Simulation summary

With DFT (PBEsol), we obtain for PbZrO2Se (space group P4/mmm, no. 123) (at 7.5 gigapascals) a relative volume change of -6.076 %. With LAK, we obtain for PbCdSSe (space group P3m1) a calculated direct band gap of 2.172 eV. Calculations on Hg2Zn2Se3Te (space group Pm) with DFT (PBEsol) yield a Hg-site bond length averaged over the 4 nearest neighbours of 2.663 angstrom. Calculations on IrNiSi2 (space group Pmn21, no. 31) with r2SCAN+rVV10 yield a ΔEf of -0.64 eV/atom. With DFT (PBEsol), we obtain for Sc2TaNbO8 (space group P2, no. 3) (-1.2% strain applied along the [100] axis) a calculated Eg of 3.69 eV. With SevenNet-l3i5 (machine-learned potential), we obtain for Ni3Zn3GaSb (space group Amm2) a ΔEf of -0.11 eV/atom. Calculations on Cs2Pb2Cl3Br3 (space group Cm) (+1.6% biaxial strain in the (100) plane) with HSE06@PBE yield a calculated Eg of 2.30 eV. In experiments on unstrained CsPbBr1.5Cl1.5 (alloy, Pnma), the band gap is 2.72 eV. Calculations on InGaO3 (space group Cm, no. 8) (+1.6% strain applied along the [001] axis) with DFT (PBE) (remark: doubtful) yield a mh* (harmonic average over directions) of 1.984 m_e. With vdW-DF-cx, we obtain for NbWO4 (space group P-6m2) (remark: doubtful: it includes the strain energy of another functional's geometry) a ΔEf of -2.28 eV/atom. With DFT (PBE), we obtain for NaSn2 (space group I4/mmm, no. 139) an average DOS within approximately ±0.2 eV of the Fermi level of 0.465 states/eV per atom and a ⟨vF⟩ of 8.189 10⁵ m/s. Calculations on HfN (space group P63/mmc, no. 194) with PET-OMat-S (machine-learned potential) (remark: without LO-TO splitting) yield a highest optical phonon frequency at Γ of 632 cm⁻¹. Calculations on Ca3SiSe (space group Imma, no. 74) with r2SCAN meta-GGA yield a mean atomic volume of 30.9 Å³/atom. Calculations on WMoS4 (space group P-6m2, no. 187) (under biaxial strain of -2% in the (0001) plane) with GW (G₀W₀@LDA) yield a calculated Eg of 1.35 eV. As measured, unstrained WMoS4 (alloy, P63/mmc) has a band gap of 1.4 eV (photoluminescence at ambient conditions). With DFT (PBE), we obtain for Zr6CN3 (space group R3) (+1.5% uniaxial strain along [0001]) an average DOS within approximately ±0.2 eV of the Fermi level of 0.628 states/eV per atom, a strain energy per atom of 3.036 meV atom⁻¹ and a uniaxial stress (tension positive) of 4.352 GPa. Calculations on CSi3 (space group P3m1, no. 156) (+1% strain applied along the [0001] axis) with Tersoff (force field) (remark: without LO-TO splitting) yield a highest optical phonon frequency at Γ of 844 cm⁻¹. Calculations on a free-standing 2D crystal of AlNbAs2Br2 with r2SCAN meta-GGA (remark: doubtful) yield an IP of 5.65 eV. With DFT-LDA, we obtain for BaCaSn2O6 (space group P4/mmm, no. 123) a calculated direct band gap of 2.458 eV. With DFT-LDA, we obtain for GeH4 (space group Cmcm, no. 63) an average DOS within approximately ±0.2 eV of the Fermi level of 0.137 states/eV per atom. Calculations on HgZnSe2 (space group R3m, no. 160) with B3LYP yield a calculated direct band gap of 1.142 eV. Calculations on NaCl-type InAs with r2SCAN meta-GGA yield a mean atomic volume of 23.0 Å³/atom. Experiment gives InAs (F-43m) a volume of 27.79 Å³/atom (diffraction). Calculations on Zn5Pb (space group R32, no. 155) with PET-OMAD-S (machine-learned potential) yield a lowest q = 0 optical phonon frequency ν_opt (minus sign if imaginary) of 16.20 cm⁻¹. With DFT (PBEsol), we obtain for tetragonal Mo2N (under biaxial strain of -1% in the (001) plane) a mean atomic volume of 11.7 Å³/atom. When unstrained Mo2N (I41/amd) is measured, the volume is 11.76 Å³/atom (diffraction). Calculations on CoGeH3 (space group Cmcm, no. 63) (at 4 gigapascals) with rVV10 yield an average DOS within approximately ±0.2 eV of the Fermi level of 0.378 states/eV per atom. With WC, we obtain for LiMgAuSn (space group F-43m, no. 216) a mean atomic volume of 18.2 Å³/atom. Experimentally, it has a volume of 16.89 Å³/atom (diffraction). With DFT (PBE), we obtain for B2 PdCu (space group Pm-3m) a ⟨vF⟩ of 3.622 10⁵ m/s. Calculations on AgWO3 (space group Pm-3m, no. 221) with r2SCAN meta-GGA yield an average DOS within approximately ±0.2 eV of the Fermi level of 0.216 states/eV per atom. With PET-MAD-S 1.6 (machine-learned potential), we obtain for Cs2LiGaH4F2 (space group C2/m, no. 12) (+1% strain applied along the [001] axis) a strain energy per atom of 0.242 meV atom⁻¹ and a uniaxial stress (tension positive) of 0.471 GPa. With BLYP, we obtain for MgZn4S5 (space group R3m, no. 160) (at 4 gigapascals) a mh* (harmonic average over directions) of 0.450 m_e. Calculations on a free-standing 2D crystal of Bi2Te3 (+1% uniaxial strain along the shortest lattice vector) with DFT (PBEsol) yield an EA of 4.52 eV. With r2SCAN meta-GGA, we obtain for 4H-Ge (space group P63/mmc) a calculated direct band gap of 0.243 eV. With DFT-LDA, we obtain for MgZnO2 (space group R3m, no. 160) a calculated Eg of 1.65 eV. Experiment gives Mg0.5Zn0.5O (alloy) a band gap of 4.5 eV (film). With DFT (PBEsol), we obtain for GdZnPO (space group R-3m, no. 166) (+0.5% strain applied along the [1-100] axis) a mean transverse normal strain of -0.131 %.